* Cd₂SnS₂Se [#156]: PBE (remark: without LO-TO splitting) ω_max(Γ) 241 1/cm
* ferroelectric cesium dihydrogen phosphate, (001)-plane biaxial strain: -1.6%: PBEsol (remark: without LO-TO splitting) ω_max(Γ) 2239 1/cm; vs lab value: unstrained CsH2PO4 (P21): highest zone-centre phonon = 2680 cm⁻¹ (80 K, Raman)
* Cu2AuAl [F-43m]: PBEsol (remark: without LO-TO splitting) ω_max(Γ) 261 1/cm
* ZrMoO₅ [#6]: PBEsol (remark: without LO-TO splitting) ω_max(Γ) 862 1/cm
* TiO2-II [Pbcn], +0.5% uniaxial strain along [001]: PBEsol (remark: without LO-TO splitting) ω_max(Γ) 805 1/cm; vs lab value: unstrained TiO2 (rutile, P42/mnm): highest zone-centre phonon = 826 cm⁻¹ (Raman-active B2g mode)
* ZnSnO₂ [#107]: SevenNet-l3i5+D3(BJ) (machine-learned potential) (remark: without LO-TO splitting) ω_max(Γ) 465 1/cm
* TiSnS4, sheet, +3% biaxial strain in its plane: PBE (remark: without LO-TO splitting) ω_max(Γ) 327 1/cm
* CsRbMnH₆ [#216]: PET-OMat-S+D3(BJ) (machine-learned potential) (remark: without LO-TO splitting) ω_max(Γ) 1688 1/cm